Computed values

Crystal & Symmetry & Method & Remark & Volume [Å³/atom] & measured \\
\hline
Pt$_{2}$Si$_{3}$ & P6$_{3}$/mmc & PET-OMat-S (machine-learned potential) & - & 16.3 & - \\
Ca$_{2}$PbF$_{6}$ & P-3m1 & SevenNet-0 (machine-learned potential) & - & 15.2 & - \\
cubic ScN & - & PET-OMAD-S (machine-learned potential) & - & 11.1 & volume = 10.94 Å³/atom (diffraction) \\
Ta$_{4}$NbC$_{5}$ & C2/m & GGA-PBEsol & - & 11.0 & - \\
BaCaGe$_{2}$O$_{6}$ & P4/mmm & MACE-MPA-0 (machine-learned potential) & - & 11.7 & - \\
In$_{2}$SnSiO$_{7}$ & Cm & LDA & - & 12.9 & - \\
Si$_{7}$Ge & P-43m & GFN1-xTB (tight binding) & - & 22.3 & - \\
SrPbS2O6 & Pm & GGA-PBE & - & 15.1 & - \\
Sr$_{4}$MgZnN$_{4}$ & Cmmm & SCAN & - & 19.5 & - \\
Al$_{6}$WO$_{12}$ & R-3 & r²SCAN & - & 9.0 & - \\
AgCu$_{4}$Al$_{5}$ & Cm & GGA-PBEsol & - & 14.3 & - \\
CdMg3O4 & Amm2 & LDA & - & 13.3 & - \\
NbVW$_{2}$S$_{7}$Se & Pm & optB88-vdW & - & 18.9 & - \\
Au$_{4}$BrCl$_{3}$ & Imm2 & GGA-PBE & - & 29.3 & - \\
Be$_{5}$ZnO$_{6}$ & Cm & GGA-PBE & - & 7.8 & - \\
Mg$_{3}$Cu$_{2}$Ag$_{3}$ & C222 & GGA-PBEsol & - & 15.9 & - \\
TiMo2ReS8 & Pmm2 & GFN1-xTB (tight binding) & doubtful: it relaxed to a cell whose proportions differ from the given one's by over 8% & 17.4 & - \\
BaPbCaWO$_{6}$ & I-4 & MACE-MPA-0 (machine-learned potential) & - & 15.1 & - \\
Cs$_{2}$LiGaF$_{6}$ & P-3m1 & r²SCAN & - & 17.0 & volume = 17.20 Å³/atom (diffraction) \\
defect chalcopyrite CdIn$_{2}$Se$_{4}$ & I-4 & MACE-MPA-0+D3(BJ) (machine-learned potential) & - & 28.7 & - \\
Al$_{2}$Ga$_{6}$PAs$_{7}$ & Cm & MACE-MPA-0 (machine-learned potential) & - & 23.2 & - \\
Bi3SbS3Te3 & Cm & PBE+D3 & - & 30.3 & - \\
Se & Pbam & SevenNet-l3i5 (machine-learned potential) & doubtful: it relaxed to a cell whose proportions differ from the given one's by over 8% & 26.5 & Se (P21/c): volume = 29.81 Å³/atom (299 K, diffraction) \\
rhombohedral K$_{2}$Sn$_{2}$O$_{3}$ & - & GGA-PBEsol & - & 21.1 & volume = 21.28 Å³/atom (diffraction) \\